Computed values

Experimentally, Si0.5Ge0.5 (alloy, amorphous) has an optical gap of 1.45 eV (film, hydrogenated a-Si,Ge:H, about 50 at.% Ge, glow discharge, Tauc plot).
Task: estimate the r2SCAN result for neutral silicon on the germanium site (Si(Ge)) in ordered Si0.5Ge0.5 (R-3m, no. 166) (cell size N_atoms = 64).
Answer: calculated maximum bandgap in the neighbourhood of the Fermi energy 0.649 eV and calculated electronic gap between occupied and empty levels 0.649 eV

When KYS2 (R-3m) is measured, the band gap is 4.01 eV (doped, band edge in photoluminescence excitation).
Q: What does r2SCAN give for KYS2 (R-3m)?
A: The calculated maximum bandgap in the neighbourhood of the Fermi energy is 2.757 eV and the calculated electronic gap between occupied and empty levels is 2.757 eV.